Simulation summary

Compound, Symmetry, System, observed, Theory, Remark, Result
SnGe2SiTe8, "P-4, #81", -, -, DFT (PBEsol), -, mass per unit volume 5.459 g/cc; average nearest-neighbor distance ⟨dNN⟩ 2.582 angstrom; a-axis length 6.031 angstrom; lattice constant c 10.98 angstrom; average Te-site bond length (2 nearest neighbors) 2.628 angstrom
Na2RbCs3As2, "P3m1, #156", -, -, DFT-LDA, -, hole effective mass (harmonic mean over directions) 1.883 m0
ZnCa2O3, "C2/m, #12", -, -, rigid-ion Morse (force field), -, cell volume per atom 12.1 Å3/atom
Mg2Si2PSbAs2, "C2, #5", -, -, HSE06 hybrid DFT, -, calculated Eg^dir 1.574 eV
Zr3Sc3Ru2Pt4, I4/mmm, -, -, MACE-MPA-0 (machine-learned potential), -, formation energy per atom -0.95 eV atom⁻¹
BiAgSTe, "R3m, #160", -, -, AFQMC, -, atomization energy per atom 2.952 eV atom⁻¹
Ga2Ir, "Fm-3m, #225", -, Ga2Ir (Cmcm): volume 15.32 Å³/atom (diffraction), N12-SX, -, cell volume per atom 17.0 Å3/atom
NiPt2Ru3, "P4/mmm, #123", -, -, DFT-LDA, without LO-TO splitting, top zone-centre optical mode 260 1/cm
TiMoSiC3, "P3m1, #156", -, -, r2SCAN meta-GGA, -, calculated Eg 0.00 eV
MgAg2SnSSe3, Cm, -, -, HLE17, -, me* 0.21 m0
In3Ti, "I4/mmm, #139", -, -, DFT-LDA, -, density of states within about 0.2 eV of the Fermi energy 0.492 states/eV per atom; average Fermi velocity 4.471 10⁵ m/s
GaNiAs, "F-43m, #216", -, -, r²SCAN+rVV10, -, cell volume per atom 15.1 Å3/atom
BSi2As, I-42d, -, -, r2SCAN meta-GGA, -, calculated Eg^dir 0.267 eV
NbMnRuIr, F-43m, +0.5% biaxial strain in the (111) plane, -, DFT (PBEsol), without LO-TO splitting, top zone-centre optical mode 231 1/cm
InAuRa2O4, "P4/mmm, #123", (110) in-plane biaxial strain of -0.75%, -, DFT (PBEsol), -, total energy per atom referenced to zero strain 1.231 meV/atom; mean in-plane normal stress in the tension-positive convention -1.425 GPa
InCu5, "C2/m, #12", (001) in-plane biaxial strain of -1.5%, -, DFT (PBEsol), -, minimum optical phonon frequency ω_min at the Γ point (imaginary modes negative) 72.67 1/cm
Mo3WZr2, "R-3m, #166", -, -, vdW-DF2, -, density of states within about 0.2 eV of the Fermi energy 0.586 states/eV per atom
Zn3AgKO4, "Cm, #8", (010) in-plane biaxial strain of +0.8%, -, DFT (PBEsol), -, calculated Eg 0.29 eV
Pt2SnSe6, "P-3m1, #164", -, -, r²SCAN+D3(BJ)+SOC, -, formation energy per atom -0.43 eV atom⁻¹
VHfSi2O7, "C2, #5", pressure: 4.5 GPa, -, BEEF-vdW, -, magnetic moment 0.27 μB/atom
LaYCo, Immm, +1.6% uniaxial strain along [100], -, PET-OMat-S (machine-learned potential), -, total energy per atom referenced to zero strain 1.364 meV/atom; stress along the uniaxial loading direction (positive for tension) 1.013 GPa
Cu2ZnCoMg2, "C2/m, #12", -, -, HSE06 hybrid DFT, -, cell volume per atom 14.4 Å3/atom
CuGePS, "R3m, #160", shear strain of +2.25% between the [1-100] and [11-20] directions, -, HSE06 hybrid DFT, doubtful, calculated Eg 0.52 eV
BiAl2SbTe4, "P2/m, #10", -, -, r2SCAN meta-GGA, -, minimum optical phonon frequency ω_min at the Γ point (imaginary modes negative) -46.52 1/cm